DFT results

MACE-MPA-0 (machine-learned potential) run on Ba2TaPbO6 in P4/mmm, no. 123 finished: ΔH_f = -2.53 eV atom⁻¹
r²SCAN+D3(BJ)-ATM run on Ba3OS2 in P-3m1, P-3m1 order with 17% unlike pairs finished: ΔH_f = -2.54 eV atom⁻¹
DFT (LDA) run on Ag3AuSe2 in R32, no. 155 finished: ΔH_f = 0.01 eV atom⁻¹ [measured: Ag3AuSe2 (I4132): formation enthalpy = -77.17 kJ/mol (powder, 298.15 K, EMF of solid-state galvanic cells)]
DFT (r2SCAN) run on TbPdC2 in Amm2, no. 38 finished: ΔH_f = -0.34 eV atom⁻¹
hybrid DFT (HSE06) run on In3S4 in C2/m, no. 12 (remark: doubtful: it includes the strain energy of another functional's geometry) finished: ΔH_f = -0.57 eV atom⁻¹
HSE06+D3(BJ) run on TaNbS4 in R3m, no. 160 finished: ΔH_f = -1.26 eV atom⁻¹
LAK run on barium iron niobate in P4/mmm, no. 123, initial symmetry P4/mmm (remark: doubtful: it includes the strain energy of another functional's geometry) finished: ΔH_f = -2.90 eV atom⁻¹
PET-OMAD-S+D3(BJ) (machine-learned potential) run on MgHfN2 in P3m1 finished: ΔH_f = -1.57 eV atom⁻¹
hybrid DFT (HSE06) run on HfZrW2Si2 in Amm2, no. 38 finished: ΔH_f = -0.11 eV atom⁻¹
r²SCAN+D3(BJ) run on TiMo3Se7Te in P3m1, no. 156 finished: ΔH_f = -0.78 eV atom⁻¹
optB86b-vdW run on TiGeO4 in I-4, no. 82 (remark: doubtful: it includes the strain energy of another functional's geometry) finished: ΔH_f = -2.41 eV atom⁻¹
DFT (PBEsol) run on TaRu3 in Pmm2, no. 25 finished: ΔH_f = -0.10 eV atom⁻¹
DFT (PBEsol) run on CoFe in P-3m1, no. 164 (remark: not the ground state) finished: ΔH_f = 0.04 eV atom⁻¹
DFT (r2SCAN) run on Sr4PbS5 in I4/mmm, no. 139 finished: ΔH_f = -2.11 eV atom⁻¹
PET-OMat-S (machine-learned potential) run on Cd2Be4Se3Te3 in P3m1 finished: ΔH_f = -0.45 eV atom⁻¹
DFT (r2SCAN) run on Pd3Au2Al in Cmmm, no. 65 finished: ΔH_f = -0.47 eV atom⁻¹
DFT (PBEsol) run on Tl2NbO3F in I4mm, no. 107 finished: ΔH_f = -2.06 eV atom⁻¹
WC run on Rb3K2LiBi2 in R-3m, no. 166 (remark: doubtful: it includes the strain energy of another functional's geometry) finished: ΔH_f = -0.48 eV atom⁻¹
hybrid DFT (HSE06) run on Ba2SrCaP2O in Cmme, no. 67 finished: ΔH_f = -1.72 eV atom⁻¹
PET-MAD-S 1.6 (machine-learned potential) run on BSiSbN4 in R3, no. 146 finished: ΔH_f = -0.42 eV atom⁻¹
PET-OMat-S (machine-learned potential) run on Si5Ge6C in P3m1 finished: ΔH_f = 0.22 eV atom⁻¹
DFT (LDA) run on Fe2CoGe in F-43m, no. 216 finished: ΔH_f = -0.21 eV atom⁻¹
rMS-RPBEl run on Nb2CoZn in P4/mmm, no. 123 finished: ΔH_f = -0.06 eV atom⁻¹
DFT (PBEsol) run on ScAuSnS3 in Cmcm, no. 63 finished: ΔH_f = -0.98 eV atom⁻¹